formula & symmetry & system & method & remark & result & lab value \\
\hline
hafnium vanadium titanium nitride (HfVTiN$_{3}$) & P3m1 & - & DFT (PBEsol) & - & volume 10 Å³/atom & - \\
γ-In2S3 & P-3m1 & - & PET-OMat-S+D3(BJ) (machine-learned potential) & - & bulk modulus 41 GPa & In2S3 (I41/amd): bulk modulus = 57 GPa (powder, 300 K, synchrotron X-ray diffraction in a diamond anvil cell) \\
As$_{5}$Cr$_{6}$P & R32 & - & DFT (PBE) & - & density of states within about 0.4 eV of the Fermi level 0.669 states/eV per atom; spin polarisation near the Fermi level 21.03 %; largest spin moment on one atom 2.225 μB & - \\
ordered Ta$_{0.75}$Nb$_{0.25}$C & Pmmm & - & PET-OMAD-S (machine-learned potential) & - & energy of formation -0.7 eV/atom & - \\
Mo3Pd & Pm-3m & on the lattice of Mo3Ni & SCAN & doubtful & mean Fermi velocity 6.454 10⁵ m/s & - \\
HgMg$_{3}$Se$_{2}$Te$_{2}$ & Pmmm & - & PET-OMat-S (machine-learned potential) & - & bulk modulus 50 GPa & - \\
vanadium niobium oxide (VNbO$_{5}$) & Pm & +1.6% biaxial strain in the (001) plane & GW (G₀W₀@PBEsol) & - & calculated band gap 2.1 eV & - \\
Ca$_{2}$IN & R$\bar{3}$m & - & DFT (PBEsol) & without LO-TO splitting & top optical phonon 380 cm-1 & - \\
BiSbS3 & - & sheet & DFT (PBEsol) & doubtful & electron affinity 5.3 eV & - \\
Ir-Co-Al compound IrCoAl$_{2}$ & P4/mmm & -1% uniaxial strain along [110] & DFT (PBE) & - & calculated band gap 0.0 eV & - \\
Ni5AuSn2 & Amm2 & - & DFT (PBEsol) & - & density 11.26 g/cm³; mean distance to the nearest neighbour 2.569 Å; lattice constant a 4.303 Å; lattice constant b 5.481 Å; lattice constant c 9.100 Å; mean distance from the Au site to its 12 nearest neighbours 2.684 Å & - \\
Al$_{2}$AsInSb$_{2}$ & Imm2 & - & HSE06@PBE & - & calculated band gap 1.4 eV & - \\
silver copper oxide (AgCu$_{7}$O$_{4}$) & P2/m & -0.75% biaxial strain in the (010) plane & DFT (PBEsol) & doubtful: the k-points may have missed a band edge, or a crossing of bands & mean electron mass 0.99 m_e & - \\
HfTaNbC3 & P-3m1 & P-3m1 order with 0% unlike pairs & PET-OMat-S (machine-learned potential) & - & volume 12 Å³/atom & - \\
Mn-Co-Pd-Ni compound MnCoPd$_{3}$Ni$_{3}$ & P$\bar{4}$m2 & -1% biaxial strain in the (001) plane & CHGNet 0.3.0 (machine-learned potential) & - & energy relative to the unstrained cell 1.047 meV/atom; mean in-plane stress, positive in tension -1.294 GPa & - \\
Cd-Pt-Zn compound Cd$_{2}$PtZn & P4/mmm & - & rev-vdW-DF2 & - & density of states within about 0.2 eV of the Fermi level 0.342 states/eV per atom; mean Fermi velocity 9.706 10⁵ m/s & - \\